crystal & space group & case & functional & remark & result & experiment \\
\hline
tetragonal Fe₂NiO₆Sr₃ & P4/mmm & - & SevenNet-l3i5 (machine-learned potential) & - & minimum optical phonon frequency ω_min at the Γ point (imaginary modes negative) 72.61 cm^-1 & - \\
monoclinic B₂CoMnPt₂ & Cm & - & PET-OMat-S (machine-learned potential) & - & heat of formation -0.14 eV per atom & - \\
hexagonal BaS₃Ta & P6₃/mmc & - & PBE & - & density of states within about 0.2 eV of the Fermi energy 0.311 states/eV per atom & - \\
cubic HfO₂ & - & - & PBE & - & calculated smallest valence-to-conduction band gap at the same k-point 4.085 eV & HfO2 (monoclinic, P21/c): smallest direct gap 5.61 eV (powder, 300 K, diffuse reflectance) \\
rhombohedral Ga₃Sn₅ & R3̄m & - & SevenNet-0 (machine-learned potential) & doubtful: it relaxed to a cell whose proportions differ from the given one's by over 8% & bulk elastic modulus 44 GPa & - \\
orthorhombic AlInN₄Sc₂ & Pmmm & +1.5% equibiaxial strain in (001), other strain components zero & PBE & - & calculated smallest valence-to-conduction band gap at the same k-point 0.911 eV & - \\
VNbC2 & P-6m2 & -2% biaxial strain in the (0001) plane & PBEsol & - & a-axis lattice constant 2.967 angstrom; unit-cell parameter c 5.073 angstrom; ρ_calc 7.208 g cm⁻³; mean nearest-neighbour (NN) spacing 2.102 angstrom; minimum first-shell distance around V 2.071 angstrom; d_max from V to its first coordination shell 2.071 angstrom & - \\
orthorhombic ordered Hf₀.₁₂₅Ti₀.₈₇₅Si & Fmmm & - & PBEsol & - & heat of formation -0.61 eV per atom & - \\
tetragonal Ba₃O₉Sn₂Zr & P4/mmm & - & rigid-ion Morse (force field) & - & bulk elastic modulus 163 GPa & - \\
MgCdAl4O8 & F-43m & - & PBE & doubtful: it includes the strain energy of another functional's geometry & heat of formation -2.64 eV per atom & - \\
SnSiGe2 & I-42d & -3% biaxial strain in the (001) plane & PBEsol & - & calculated smallest valence-to-conduction band gap at the same k-point 0.580 eV & - \\
trigonal AlAs₃GaIn & P3m1 & - & PBE0 & - & calculated smallest valence-to-conduction band gap at the same k-point 1.550 eV & - \\
AgAl & Cmmm & at 2.5 GPa & EAM (force field) & doubtful: it relaxed to a cell whose proportions differ from the given one's by over 8% & atomic volume 16.9 Å³/atom & AgAl (R-3m) at ambient pressure: volume 17.18 Å³/atom (diffraction) \\
rhombohedral Co₂Ni₄Pd & R3̄m & under biaxial strain of -1.2% in the (0001) plane & PBE & - & a-axis lattice constant 2.524 angstrom; unit-cell parameter c 43.66 angstrom; ρ_calc 9.497 g cm⁻³; mean nearest-neighbour (NN) spacing 2.479 angstrom; minimum first-shell distance around Co 2.463 angstrom; d_max from Co to its first coordination shell 2.680 angstrom & - \\
rhombohedral HgPbSeTe & R3m & - & PBE+D3(BJ) & - & calculated band gap Eg 0.72 eV & - \\
BiScO3 & Pnma & -3% uniaxial strain along [100] & PBEsol & - & electron effective mass 0.60 m₀ & - \\
ScTaO4 & Pnc2 & +1.6% uniaxial strain along [001] & PBEsol & - & minimum optical phonon frequency ω_min at the Γ point (imaginary modes negative) 132.7 cm^-1 & - \\
tetragonal HgO₂Ti₂ & P4mm & - & LDA & doubtful: it relaxed to a cell whose proportions differ from the given one's by over 8% & heat of formation -1.87 eV per atom & - \\
PtPb & P63/mmc & +1% biaxial strain in the (10-10) plane & PBE & - & atomic volume 23.2 Å³/atom & unstrained PtPb (P63/mmc): volume 21.49 Å³/atom (diffraction) \\
tetragonal ordered Ta₀.₅Nb₀.₅Co₃ & P4/mmm & [001] axis strained uniaxially by +1.5% & PBEsol & - & a-axis lattice constant 3.568 angstrom; unit-cell parameter c 7.277 angstrom; ρ_calc 11.24 g cm⁻³; mean nearest-neighbour (NN) spacing 2.523 angstrom; minimum first-shell distance around Nb 2.523 angstrom; d_max from Nb to its first coordination shell 2.547 angstrom & - \\
orthorhombic Al₂As₂InSb & Imm2 & - & LDA & - & VRH shear modulus G 33.79 GPa; Hill Young's modulus EH 85.93 GPa & - \\
ZrTiSi2O8 & P3 & - & rigid-ion Morse (force field) & - & atomic volume 20.0 Å³/atom & - \\
monoclinic Co₂O₄PdPt & C2/m & under biaxial strain of -2% in the (010) plane & SevenNet-l3i5 (machine-learned potential) & - & strain energy 9.588 meV per atom; average in-plane normal stress (+ tensile, − compressive) -7.262 GPa & - \\
InAlO3 & R32 & - & HSE06@PBE & - & calculated band gap Eg 4.19 eV & - \\
rhombohedral ordered SnSe₀.₅Te₀.₅ & R3̄m & at the lattice parameters of Pb₂SeTe & LDA & - & mean nearest-neighbour (NN) spacing 3.065 angstrom; mean distance between the tin site and the 6 closest atoms 3.099 angstrom & - \\
cubic Al₃As₄B & P4̄3m & - & SevenNet-l3i5 (machine-learned potential) & - & atomic volume 21.0 Å³/atom & - \\
trigonal ordered Ga₀.₅Al₀.₅N & P3m1 & - & PBEsol & without LO-TO splitting & highest Γ-point phonon frequency 813 cm^-1 & - \\
cubic InLi₂Sn & Fm3̄m & under 2 GPa & LDA & - & VRH shear modulus G 25.61 GPa; Hill Young's modulus EH 66.43 GPa; single-crystal elastic constant C11 68.86 GPa; single-crystal elastic constant C12 47.46 GPa; single-crystal elastic constant C44 45.30 GPa; isotropic Poisson ratio (VRH) 0.297 & - \\
orthorhombic O₉Pb₃TiZr₂ & Amm2 & under biaxial strain of -1.5% in the (100) plane & r2SCAN & - & d_max from Pb to its first coordination shell 2.757 angstrom; εzz (z normal to the (100) plane) 1.224 % & - \\
3R-MoS₂ & - & under 0.5 GPa & HSE06@PBE & - & calculated band gap Eg 1.21 eV & - \\
β-quartz GeO₂ & P6₂22 & - & r2SCAN & - & atomic volume 16.8 Å³/atom & GeO2 (P42/mnm): volume 9.26 Å³/atom (diffraction) \\
trigonal CdGe₂SiTe₅ & P3m1 & under biaxial strain of -2.4% in the (0001) plane & rev-vdW-DF2 & - & atomic volume 26.9 Å³/atom & - \\